BEEF-vdW predicts that InAl3N2As2 in Cmm2 has an average volume per atom of 17.4 Å³ per atom.

HSE predicts that CaPt3B in P4mm has an average volume per atom of 15.7 Å³ per atom.

GGA-PBEsol gives Co4PtNi5 in C2/m an average volume per atom of 10.9 Å³ per atom.

r²SCAN predicts that AlB2-type tungsten diboride has an average volume per atom of 8.7 Å³ per atom. When it is measured, the volume is 8.03 Å³/atom (diffraction).

r²SCAN gives the Ba-Zn-Bi compound BaZnBi$_{2}$ in I4/mmm an average volume per atom of 32.4 Å³ per atom.

SOGGA predicts that BaSrAu3 in Amm2 (at 2 GPa) has an average volume per atom of 26.3 Å³ per atom.

r²SCAN predicts that Ba2SrCdTe4 in Cmmm, orthorhombic has an average volume per atom of 39.4 Å³ per atom.

LDA predicts that the Ta-Cu compound Ta$_{2}$Cu$_{3}$ in P4/nmm has an average volume per atom of 13.6 Å³ per atom.

mBEEF predicts that CoPt2Zn in P4mm has an average volume per atom of 13.6 Å³ per atom.

SevenNet-0 (machine-learned potential) predicts that zinc silicate (Zn$_{2}$SiO$_{4}$) in I$\bar{4}$2d has an average volume per atom of 11.8 Å³ per atom. Measurements on Zn2SiO4 (R-3) find a volume of 12.42 Å³/atom (diffraction).

GGA-PBEsol predicts that Hf3Fe4Sn in R-3m has an average volume per atom of 14.6 Å³ per atom.

GGA-PBEsol gives NaGaTe2 in P-4m2 (+1% biaxial strain in the (001) plane) an average volume per atom of 34.1 Å³ per atom.

HSE03 predicts that NbMo2Pt2Al4 in C222 (at 4 GPa) has an average volume per atom of 15.1 Å³ per atom.

HSE gives O$_{6}$Sb$_{2}$Te in Ccce an average volume per atom of 13.5 Å³ per atom.

LDA predicts that ordered CaSn$_{0.5}$Ge$_{0.5}$O$_{3}$ in I4/m has an average volume per atom of 11.1 Å³ per atom.

r2SCAN+D3(BJ) predicts that HfW$_{2}$S$_{8}$ (hafnium tungsten sulfide) in P$\bar{3}$m1 has an average volume per atom of 25.3 Å³ per atom.

r²SCAN predicts that the Sr-Pd-Ag compound Sr$_{2}$Pd$_{2}$Ag in C2/c has an average volume per atom of 24.4 Å³ per atom.

PBEsol+D3(BJ) predicts that AuAlTe$_{2}$ (gold aluminum telluride) in I$\bar{4}$2d has an average volume per atom of 28.5 Å³ per atom.

PET-OMat-S (machine-learned potential) predicts that U$_{3}$ReO$_{12}$ (uranium rhenium oxide) in Im$\bar{3}$m (+2.25% equibiaxial strain in (110)) has an average volume per atom of 17.5 Å³ per atom.

PET-MAD-S 1.6+D3(BJ) (machine-learned potential) predicts that carbon disulfide (CS$_{2}$) in Cmce has an average volume per atom of 25.2 Å³ per atom.

LDA gives the Co-Pd-Zn compound CoPd$_{2}$Zn in P4mm (-0.75% equibiaxial strain in (001)) an average volume per atom of 12.7 Å³ per atom.

r2SCAN+D3(BJ) predicts that CH4P2S in P21212 (at 0.5 GPa) has an average volume per atom of 14.5 Å³ per atom.

HSE predicts that As$_{2}$O$_{7}$Si in P6$_{3}$/m has an average volume per atom of 13.0 Å³ per atom.

GGA-PBEsol predicts that simple hexagonal silicon (initialized in the P6/mmm phase) has an average volume per atom of 14.8 Å³ per atom. Experimentally, Si (Fd-3m) has a volume of 20.02 Å³/atom (298 K, diffraction).

r2SCAN+D3(BJ) predicts that ordered WSe$_{1.25}$Te$_{0.75}$ in Cm (ε_[010] = +1.2%, uniaxial) has an average volume per atom of 22.7 Å³ per atom.

OFR2 gives La2OsIrSi4 in Amm2, orthorhombic an average volume per atom of 18.8 Å³ per atom.

GGA-PBEsol gives CeCu2Sn2 in I4/mmm an average volume per atom of 20.5 Å³ per atom.

GGA-PBEsol gives the Cr-Fe-Cu compound CrFe$_{5}$Cu$_{2}$ in I4/mmm (remark: doubtful) an average volume per atom of 10.8 Å³ per atom.

r²SCAN predicts that the Au-Ga compound AuGa$_{2}$ in Cmce has an average volume per atom of 18.8 Å³ per atom. When AuGa2 (Fm-3m) is measured, the volume is 18.57 Å³/atom (diffraction).

r²SCAN gives Bi2RuTiO6 in C2/m an average volume per atom of 12.7 Å³ per atom.

optB88-vdW predicts that La$_{2}$S$_{2}$Se in R$\bar{3}$m has an average volume per atom of 30.9 Å³ per atom.

GGA-PBEsol gives C$_{7}$Cr$_{3}$Mo$_{3}$N$_{5}$W$_{6}$ in P1 (+0.5% equibiaxial strain in (001)) an average volume per atom of 9.7 Å³ per atom.